First-principles data

formula, space group, functional, r2SCAN-calculated gap in the absence of spin-orbit effects [eV], expt.
C16H14N2O3, P-1, DFT (r2SCAN), 2.83, -
TlSbP2S6, P21, DFT (r2SCAN), 2.17, "band gap = 2.34 eV (powder, diffuse reflectance)"
Cs3KCd2Br8, P-3m1, DFT (r2SCAN), 4.08, -
CsK2BO3, Pmmn, DFT (r2SCAN), 3.52, -
Bi2Se3, C2/m, DFT (r2SCAN), 1.14, "Bi2Se3 (tetradymite, R-3m): band gap = 0.27 eV (298 K)"
C13H10Cl2N2O, P-1, DFT (r2SCAN), 2.72, -
BaGeP2, C2/c, DFT (r2SCAN), 1.04, -
SbAsTe3, Pnma, DFT (r2SCAN), 0.61, -
Na2PtRh2O6, C2/m, DFT (r2SCAN), 1.58, -
NH2TeF5, P21, DFT (r2SCAN), 3.47, -
Na4CrO5, I4, DFT (r2SCAN), 1.36, -
Ba3GeI2, Fddd, DFT (r2SCAN), 0.32, -
LiLa3SnS7, P63, DFT (r2SCAN), 2.46, band gap = 2.4 eV (hexagonal)
BaMg2Sn2O7, I4/mmm, DFT (r2SCAN), 2.21, -
CaO, P63/mmc, DFT (r2SCAN), 3.98, CaO (Fm-3m): band gap = 7.0 eV
C7H4N3OTl, P-1, DFT (r2SCAN), 1.96, -